First-principles data

r2SCAN0 run on Sr₂₃ScZr₄O₃₂ (Cmmm) finished: calculated electronic band gap = 0.0 eV
HSE06 run on bismuth magnesium titanate (Pc) finished: calculated electronic band gap = 3.7 eV
HSE06 run on indium(I) tetrafluoroborate (Pnma) finished: calculated electronic band gap = 5.3 eV
HSE06 run on SnV₄O₁₂ (C2/c) finished: calculated electronic band gap = 3.7 eV
HSE06+D3 run on Ag₂InGaSe₄ (I-4) finished: calculated electronic band gap = 1.3 eV [measured: AgGa0.5In0.5Se2 (alloy, I-42d): band gap = 1.4 eV (optical transmission edge)]
r2SCAN run on Ba₃FeN₃ (P6₃/m) finished: calculated electronic band gap = 0.3 eV
HSE06 run on Mg₂ZnSeS₂ (Cmc2₁) finished: calculated electronic band gap = 3.9 eV
DD-RSH-CAM with spin-orbit coupling run on strontium lanthanum gallate (P2₁2₁2₁) finished: calculated electronic band gap = 6.8 eV
HSE06 run on PdAl₃₁O₄₈ (R3) finished: calculated electronic band gap = 2.3 eV
r2SCANh run on CaMg7Zn24O32 (P1) finished: calculated electronic band gap = 2.8 eV
HSE06 run on Cu₂BeSnTe₄ (I-4) finished: calculated electronic band gap = 0.7 eV
GW (G0W0@r2SCAN) run on YSc₃O₆ (Ia-3), start: r²SCAN finished: calculated electronic band gap = 6.2 eV
HSE06 run on kermesite (Sb2OS2) (P-1) finished: calculated electronic band gap = 2.0 eV
r2SCAN run on LiBeAs (P4/nmm) finished: calculated electronic band gap = 1.4 eV
HSE06 run on Cu2Ga2TeSe3 (C2) finished: calculated electronic band gap = 1.3 eV
r2SCAN run on Bi₅O₂S₅ (C2/m) finished: calculated electronic band gap = 0.0 eV
r2SCAN run on Sr₂Mg₃Al (P6₃/mmc) finished: calculated electronic band gap = 0.0 eV
r2SCAN run on ordered DySe₀.₅S₀.₅ (R-3m) (remark: 4f levels left out) finished: calculated electronic band gap = 0.0 eV
HSE06+D3 run on wurtzite-stannite CZGeS finished: calculated electronic band gap = 2.0 eV [measured: band gap = 2.0 eV (orthorhombic)]
HSE06 run on Zn₄BeS₅ (I-4m2) finished: calculated electronic band gap = 3.8 eV
HSE06 run on PtCuGe₂₄Si₃₂P₆ (P1) finished: calculated electronic band gap = 0.3 eV
HSE06 run on Al₂₄WB₇N₃₂ (P1) finished: calculated electronic band gap = 1.5 eV
HSE06 run on monoclinic copper germanium sulphide (Cc) finished: calculated electronic band gap = 1.2 eV [measured: band gap = 1.59 eV (exciton photoluminescence)]
DD-r2SCANH with spin-orbit coupling run on bismuth orthotantalate (Pbcn) finished: calculated electronic band gap = 3.9 eV [measured: BiTaO4 (phase not stated): band gap = 2.7 eV]
HSE06 run on SrCu5P3 (Cmcm) finished: calculated electronic band gap = 0.0 eV
HSE06 run on Rb2S3 (Cmc21) finished: calculated electronic band gap = 2.4 eV
HSE06 run on copper(II) orthovanadate (P-1) finished: calculated electronic band gap = 3.4 eV [measured: band gap = 2.18 eV (powder, diffuse reflectance)]
HSE06 run on Ba₈Sr₇RuO₂(O₂)₁₅ (P1) finished: calculated electronic band gap = 2.1 eV
r2SCAN+rVV10 run on IrSbSe4 (C2/m) finished: calculated electronic band gap = 0.0 eV
HSE06+D3 run on InSnSe₃ (P-31m) finished: calculated electronic band gap = 0.7 eV
r2SCAN run on HfZnAl2 (P4/mmm) finished: calculated electronic band gap = 0.0 eV
GW (G0W0@r2SCAN) run on SbB15Se16 (Cm), start: r²SCAN finished: calculated electronic band gap = 1.6 eV